First-principles data

La-123 (Ba2LaCu3O7), (001) biaxial strain, ε = +1.5% by PET-OMAD-S (machine-learned potential) => energy relative to the unstrained cell 4.487 meV/atom, mean in-plane stress, positive in tension 3.450 GPa
Tl3NbS2Se2 (Fmm2, no. 42), (001) biaxial strain, ε = -3.6% by DFT-PBEsol => longest distance from Tl to its first shell of neighbours 4.061 Å, strain normal to the (001) plane 2.400 %
LiInMn4O10 (Pm) by PBE+U => volume 12.5 Å³/atom
cubic CsPbBr3 (Pm-3m) by DFT-PBEsol (remark: without LO-TO splitting) => top optical phonon 92 cm-1
InLiO (C2/m, no. 12), at p = 2 GPa by rev-vdW-DF2 => theoretical band gap 0.00 eV
MgCuO2 (P-6m2, no. 187) by DFT-PBEsol (remark: without LO-TO splitting) => top optical phonon 547 cm-1
In6GaP2As5 (R3m, no. 160) by PBE+D4 => energy of formation -0.19 eV/atom
Ni3Sb4O6F6 (I-43m, no. 217) by PBE+U => volume 14.5 Å³/atom; vs lab value: volume 13.87 Å³/atom (293 K, diffraction)
VMoN2 (P63/mmc), -1.6% biaxial strain in the (0001) plane by DFT-PBE => volume 9.1 Å³/atom
Hf5Ge3 (P63/mcm), -1% biaxial strain in the (10-10) plane by DFT-PBE => density of states within about 0.4 eV of the Fermi level 0.503 states/eV per atom, energy relative to the unstrained cell 3.348 meV/atom, mean in-plane stress, positive in tension -2.685 GPa
Sn2SSeTe2 (Cm, no. 8), at the lattice parameters of Mo2SSeTe2 by rVV10 => density of states within about 0.4 eV of the Fermi level 0.517 states/eV per atom
NiSc (Pm-3m, no. 221), (001) biaxial strain, ε = +3% by DFT (r2SCAN) => volume 16.1 Å³/atom; vs lab value: unstrained NiSc (Pm-3m): volume 15.94 Å³/atom (diffraction)
HfPtSi (F-43m, no. 216) by revPBE => theoretical smallest direct gap 2.173 eV
In3P2As (P3m1, no. 156) by DFT-PBEsol => energy of formation -0.19 eV/atom
FeSi-type RuSi (P213, no. 198) by HSE06@PBE (remark: doubtful: the step to a band edge, which was taken from another method's bands, may not hold here) => theoretical band gap 0.32 eV; vs lab value: band gap 0.31 eV (activated resistivity)
Pb2ZrTiO6 (R3m, no. 160) by r²SCAN+rVV10 => mean electron mass 1.35 m_e